Simulation summary

r²SCAN run on tetragonal SnTiO3 (remark: doubtful: two programs disagree under PBEsol) finished: unit-cell parameter c = 4.548 Å
r²SCAN run on PbTi2SnO6 (Amm2) (remark: doubtful) finished: unit-cell parameter c = 9.252 Å
HSE06+D3 run on calomel (mercury(I) chloride) finished: unit-cell parameter c = 11.02 Å, ρ = 6.797 g/cc, ⟨d_NN⟩ = 2.425 Å; vs experiment: a = 4.48, c = 10.906 Å (calomel), density 7.15 g/cm³ (tetragonal, 293 K)
GGA-PBEsol run on rhombohedral calcium rhenium fluoride CaReF6 (R-3), +2% biaxial strain in the (11-20) plane finished: unit-cell parameter c = 14.80 Å, ρ = 3.790 g/cc, ⟨d_NN⟩ = 1.991 Å, shortest Re–neighbor distance in the first coordination shell = 1.954 Å, distance from Re to its farthest first-shell neighbor = 1.961 Å, perpendicular strain ε_⊥ along the (11-20) normal = -1.022 %
r²SCAN run on trigonal Zn2Hg2SeTe3 (P3m1), -0.8% biaxial strain in the (10-10) plane finished: unit-cell parameter c = 14.44 Å, ρ = 6.809 g/cc, ⟨d_NN⟩ = 2.652 Å, shortest Zn–neighbor distance in the first coordination shell = 2.637 Å, distance from Zn to its farthest first-shell neighbor = 2.682 Å, perpendicular strain ε_⊥ along the (10-10) normal = 0.810 %
GGA-PBEsol run on trigonal Yb2O2Se (ytterbium oxyselenide) (P-3m1) (remark: doubtful) finished: unit-cell parameter c = 6.865 Å; vs experiment: c = 6.675 Å (single crystal, 100 K, single-crystal X-ray diffraction)
r²SCAN run on rhombohedral Pb3Sn2S4Se (R3m), -0.8% biaxial strain in the (0001) plane (remark: doubtful: the cell's symmetry or starting geometry may have kept it from a lower structure) finished: unit-cell parameter c = 52.03 Å
HSE run on rhombohedral cesium potassium lithium antimonide CsKLiSb (R3m) (remark: doubtful: two programs disagree under PBEsol) finished: unit-cell parameter c = 21.61 Å
r²SCAN run on CaPd2SiAs (Fmm2) finished: unit-cell parameter c = 10.19 Å, ρ = 6.585 g/cc, ⟨d_NN⟩ = 2.540 Å, mean nearest-neighbour (NN) distance of silicon for a coordination number of 5 = 2.406 Å
r²SCAN run on wurtzite ZnO (P63mc), -0.8% biaxial strain in the (10-10) plane finished: unit-cell parameter c = 5.189 Å, ρ = 5.723 g/cc, ⟨d_NN⟩ = 1.970 Å, shortest O–neighbor distance in the first coordination shell = 1.970 Å, distance from O to its farthest first-shell neighbor = 1.979 Å, perpendicular strain ε_⊥ along the (10-10) normal = 1.012 %; vs experiment: unstrained ZnO (wurtzite, P63mc): a = 3.24, c = 5.196 Å; unstrained ZnO (zincite, P63mc): density 5.6 g/cm³
r²SCAN run on macedonite (PTO) (remark: doubtful: two programs disagree under PBEsol) finished: unit-cell parameter c = 4.486 Å; vs experiment: a = 3.902, c = 4.156 Å (tetragonal perovskite, single crystal, 298 K, neutron diffraction)
r²SCAN run on WC-type tantalum nitride, +1.5% biaxial strain in the (10-10) plane finished: unit-cell parameter c = 2.928 Å, ρ = 14.70 g/cc, ⟨d_NN⟩ = 2.231 Å, shortest Ta–neighbor distance in the first coordination shell = 2.231 Å, distance from Ta to its farthest first-shell neighbor = 2.252 Å, perpendicular strain ε_⊥ along the (10-10) normal = -0.758 %; vs experiment: unstrained TaN (P-6m2): a = 2.94, c = 2.89 Å (single crystal, single-crystal XRD); unstrained TaN (hexagonal, P-62m): density 14.36 g/cm³ (theoretical (X-ray) density)
r²SCAN run on AlB2-type tantalum diboride, +2.4% biaxial strain in the (10-10) plane finished: unit-cell parameter c = 3.391 Å, ρ = 11.87 g/cc, ⟨d_NN⟩ = 1.988 Å, shortest Ta–neighbor distance in the first coordination shell = 2.446 Å, distance from Ta to its farthest first-shell neighbor = 2.479 Å, perpendicular strain ε_⊥ along the (10-10) normal = -1.192 %; vs experiment: unstrained TaB2 (AlB2 type, P6/mmm): a = 3.098, c = 3.241 Å; unstrained TaB2 (P6/mmm): density 12.6 g/cm³ (298 K)
r²SCAN run on tetragonal Ca3MgCu2 intermetallic (P4/mmm), +1% biaxial strain in the (100) plane finished: unit-cell parameter c = 12.00 Å, ρ = 2.961 g/cc, ⟨d_NN⟩ = 3.140 Å, shortest Ca–neighbor distance in the first coordination shell = 3.054 Å, distance from Ca to its farthest first-shell neighbor = 3.093 Å
r²SCAN run on tetragonal lanthanum tin selenide La4SnSe3 (I4/mmm), +0.8% uniaxial strain along [100] finished: unit-cell parameter c = 12.48 Å, ρ = 6.170 g/cc, ⟨d_NN⟩ = 3.104 Å, shortest Se–neighbor distance in the first coordination shell = 3.075 Å, distance from Se to its farthest first-shell neighbor = 3.149 Å, strain averaged over the two transverse directions = -0.083 %
r2SCAN+D3(BJ) run on beta-InSe (P63/mmc), +0.5% uniaxial strain along [11-20] finished: unit-cell parameter c = 16.93 Å, ρ = 5.408 g/cc, ⟨d_NN⟩ = 2.643 Å, shortest Se–neighbor distance in the first coordination shell = 2.643 Å, distance from Se to its farthest first-shell neighbor = 2.646 Å, strain averaged over the two transverse directions = -0.133 %; vs experiment: unstrained InSe (hexagonal, P63/mmc): density 5.55 g/cm³; unstrained InSe (β, P63/mmc): a = 4, c = 16.62 Å (exfoliated flakes, X-ray diffraction)
r²SCAN run on orthorhombic CaAu2 intermetallic (Imma) (remark: doubtful: two programs disagree under PBEsol) finished: unit-cell parameter c = 8.204 Å; vs experiment: a = 4.6, b = 7.085, c = 8.055 Å (diffraction, on the paper's own axes)
r²SCAN run on tetragonal iron cobalt germanide Fe2CoGe (P4/mmm), +1% biaxial strain in the (100) plane finished: unit-cell parameter c = 3.795 Å, ρ = 8.198 g/cc, ⟨d_NN⟩ = 2.548 Å, shortest Fe–neighbor distance in the first coordination shell = 2.548 Å, distance from Fe to its farthest first-shell neighbor = 2.631 Å, perpendicular strain ε_⊥ along the (100) normal = -1.355 %
r²SCAN run on CaMgIn4O8 (Pm) (remark: doubtful: two programs disagree under PBEsol) finished: unit-cell parameter c = 7.132 Å, mean nearest-neighbour (NN) distance of calcium for a coordination number of 5 = 2.350 Å
r²SCAN run on tetragonal PtS (platinum(II) sulfide) (P42/mmc), -1% uniaxial strain along [100] finished: unit-cell parameter c = 6.134 Å, ρ = 10.16 g/cc, ⟨d_NN⟩ = 2.318 Å, shortest Pt–neighbor distance in the first coordination shell = 2.316 Å, distance from Pt to its farthest first-shell neighbor = 2.322 Å, strain averaged over the two transverse directions = 0.214 %; vs experiment: unstrained PtS (P42/mmc): a = 3.47, c = 6.11 Å (X-ray powder diffraction); unstrained PtS (tetragonal, P42/mmc): density 10.25 g/cm³ (298 K)
r²SCAN run on monoclinic Tl2AsPF8 (C2) (remark: doubtful: two programs disagree under PBEsol) finished: unit-cell parameter c = 8.249 Å
r²SCAN run on rhombohedral BTO, +2.25% uniaxial strain along [11-20] finished: unit-cell parameter c = 6.986 Å, ρ = 5.870 g/cc, ⟨d_NN⟩ = 2.055 Å, shortest O–neighbor distance in the first coordination shell = 1.848 Å, distance from O to its farthest first-shell neighbor = 2.253 Å, strain averaged over the two transverse directions = -0.452 %; vs experiment: unstrained BaTiO3 (P4mm): density 6.08 g/cm³; unstrained BaTiO3 (rhombohedral, R3m): a = 5.656, c = 6.951 Å (hexagonal axes)
r²SCAN run on tetragonal magnesium silver indium selenide Mg2AgInSe4 (I-42m), -1.5% biaxial strain in the (100) plane finished: unit-cell parameter c = 11.59 Å, ρ = 4.532 g/cc, ⟨d_NN⟩ = 2.583 Å, shortest Ag–neighbor distance in the first coordination shell = 2.659 Å, distance from Ag to its farthest first-shell neighbor = 2.659 Å, perpendicular strain ε_⊥ along the (100) normal = 2.063 %
r²SCAN run on rhombohedral Hf3Ge3N8 (R-3m), +3% biaxial strain in the (11-20) plane finished: unit-cell parameter c = 15.80 Å, ρ = 8.475 g/cc, ⟨d_NN⟩ = 2.040 Å, shortest Hf–neighbor distance in the first coordination shell = 2.016 Å, distance from Hf to its farthest first-shell neighbor = 2.234 Å, perpendicular strain ε_⊥ along the (11-20) normal = -2.124 %
r²SCAN run on CsTlHfF6 (P312) (remark: doubtful: two programs disagree under PBEsol) finished: unit-cell parameter c = 5.590 Å, average Hf-site bond length (6 nearest neighbors) = 2.008 Å
r2SCAN+D3(BJ) run on trigonal BiOF (bismuth oxyfluoride) (P3m1) (remark: doubtful) finished: unit-cell parameter c = 4.242 Å
GGA-PBEsol run on rhombohedral lutetium thallium indium chloride LuTl2InCl6 (R3) (remark: doubtful) finished: unit-cell parameter c = 19.07 Å
HSE run on trigonal calcium indium vanadium fluoride CaInVF6 (P312) (remark: doubtful: two programs disagree under PBEsol) finished: unit-cell parameter c = 5.841 Å
r2SCAN+rVV10 run on tetradymite (Bi2Te2S), -2% uniaxial strain along [11-20] finished: unit-cell parameter c = 30.69 Å, ρ = 7.413 g/cc, ⟨d_NN⟩ = 3.005 Å, shortest Te–neighbor distance in the first coordination shell = 3.022 Å, distance from Te to its farthest first-shell neighbor = 3.030 Å, strain averaged over the two transverse directions = 0.641 %; vs experiment: unstrained Bi2Te2S (tetradymite, R-3m): a = 4.238, c = 29.589 Å, density 7.3 g/cm³ (natural mineral)
HSE06+D3 run on tetragonal NOClF4 (I4cm), at 3 GPa (remark: doubtful: two programs disagree under rVV10) finished: unit-cell parameter c = 10.12 Å
r²SCAN run on SrRu2O6 (P-31m), -0.8% biaxial strain in the (10-10) plane finished: unit-cell parameter c = 5.067 Å, ρ = 5.284 g/cc, ⟨d_NN⟩ = 1.990 Å, shortest O–neighbor distance in the first coordination shell = 1.923 Å, distance from O to its farthest first-shell neighbor = 1.931 Å, perpendicular strain ε_⊥ along the (10-10) normal = 0.756 %; vs experiment: unstrained SrRu2O6 (P-31m): a = 5.206, c = 5.235 Å (295 K, powder diffraction)
r²SCAN run on 10H-zinc sulphide (P63mc), +0.75% biaxial strain in the (11-20) plane finished: unit-cell parameter c = 31.37 Å, ρ = 4.097 g/cc, ⟨d_NN⟩ = 2.338 Å, shortest S–neighbor distance in the first coordination shell = 2.338 Å, distance from S to its farthest first-shell neighbor = 2.348 Å, perpendicular strain ε_⊥ along the (11-20) normal = -0.584 %; vs experiment: unstrained ZnS (10-layer polytype, P63mc): a = 3.824, c = 31.2 Å (diffraction); unstrained ZnS (α (hexagonal), P63mc): density 4.09 g/cm³ (theoretical density)